Computed values

At the DFT-PBEsol level, In2GaN3 (P3m1) shows a bulk modulus of 146 GPa.
According to GFN1-xTB (tight binding), B5P3As2 (R3m) has a bulk modulus of 161 GPa.
According to PET-OMAD-S (machine-learned potential), Cd5Pb3Te8 (Cm, monoclinic) has a bulk modulus of 23 GPa.
At the PET-MAD-S 1.6 (machine-learned potential) level, AgPd6AuSn4 (P-3m1, trigonal) shows a bulk modulus of 117 GPa.
At the DFT-PBEsol level, YScN2 (P4/mmm, tetragonal) shows a bulk modulus of 186 GPa.
At the SevenNet-l3i5 (machine-learned potential) level, ordered Cd0.25Hg0.75Te (P-43m, cubic) shows a bulk modulus of 34 GPa.
According to PET-MAD-S 1.6 (machine-learned potential), RbMgF3 (Pm-3m, cubic) (using the KMgF3 cell parameters) has a bulk modulus of 102 GPa.
According to MACE-MPA-0 (machine-learned potential), PdAuBi4Sb4 (C222, orthorhombic) has a bulk modulus of 57 GPa.
According to MACE-MPA-0 (machine-learned potential), Mg2SnCdS4 (P4/mmm, tetragonal) has a bulk modulus of 63 GPa.
According to DFT-PBE, ordered Cd0.5Zn0.5 (P-6m2, hexagonal) has a bulk modulus of 48 GPa.
According to DFT-PBEsol, Zn4S3Te (P3m1) has a bulk modulus of 68 GPa.
According to PET-MAD-S 1.6 (machine-learned potential), ZnTiBr6 (R-3, rhombohedral) has a bulk modulus of 28 GPa.
According to GFN1-xTB (tight binding), Ga2AlP2As (P3m1) has a bulk modulus of 65 GPa.
At the DFT-PBEsol level, ordered In0.4Ga0.6P (R3m, rhombohedral) shows a bulk modulus of 75 GPa.
At the GFN1-xTB (tight binding) level, InGaAlP3 (Imm2, orthorhombic) shows a bulk modulus of 72 GPa.
According to DFT-PBE, K2Ca2AsP (P4mm) has a bulk modulus of 23 GPa.
At the PET-OMAD-S (machine-learned potential) level, ordered Sn0.5Si0.5C (P3m1, trigonal) shows a bulk modulus of 163 GPa.
According to DFT-PBE, zinc-blende CdSe (F-43m) has a bulk modulus of 46 GPa. Experiment gives CdSe (wurtzite, P63mc) a bulk modulus of 53 GPa.
At the PET-MAD-S 1.6 (machine-learned potential) level, ordered In0.25Al0.75Sb (P-4m2, tetragonal) shows a bulk modulus of 49 GPa.
According to PET-OMat-S (machine-learned potential), HfZrN2 (P3m1) has a bulk modulus of 237 GPa.
According to SevenNet-l3i5 (machine-learned potential), RuRhAl2 (P2/m, monoclinic) (chemically ordered, P2/m) has a bulk modulus of 203 GPa.
According to MACE-MPA-0 (machine-learned potential), Ba2SbTaO6 (P4/mmm, tetragonal) has a bulk modulus of 111 GPa.
At the SevenNet-0 (machine-learned potential) level, Nb2S5 (I4/mmm) shows a bulk modulus of 68 GPa.
At the MACE-MPA-0 (machine-learned potential) level, Fe3NiSi8 (Pmmm, orthorhombic) shows a bulk modulus of 152 GPa.